DFT results

formula & symmetry & case & functional & remark & volume [Å³ per atom] & experimental value \\
\hline
GeN2OSi & P2_1 & +3% biaxial strain parallel to (100) & SevenNet-0 (machine-learned potential) & - & 14 & - \\
silicon carbide (SiC) & Pmm2 & - & LDA & - & 13 & SiC (R3m): volume 10.36 Å³/atom (diffraction) \\
HZO (HfZrO4) & Pc & -0.75% biaxial strain parallel to (100) & GGA-PBE & - & 12 & - \\
PtS2Se2Zr & P3m1 & - & rev-vdW-DF2 & - & 22 & - \\
Cl2CuK & P4/mmm & - & PET-OMat-S (machine-learned potential) & - & 24 & - \\
Ta3W3N4 & P4mm & +2.25% uniaxial strain along [001] & PET-OMat-S (machine-learned potential) & - & 12 & - \\
Mn3O8Ru & Pm & uniaxial [100] strain of +1.6% & MACE-MPA-0 (machine-learned potential) & not the ground state & 11 & - \\
CsCl-type ruthenium aluminide & - & - & GGA-PBE & - & 14 & volume 13.39 Å³/atom (diffraction) \\
Ba2NbO6Sc & P4/mmm & uniaxial [110] strain of +1% & PET-OMat-S (machine-learned potential) & - & 15 & - \\
BiAlO3 & R3m & at 2.5 GPa & PET-OMat-S (machine-learned potential) & - & 11 & - \\
BCSi4Ti12 & P-62m & -1.6% biaxial strain parallel to (0001) & GGA-PBE & - & 14 & - \\
BrCl2CsPb & P4/mmm & -3% biaxial strain parallel to (100) & LDA & - & 34 & - \\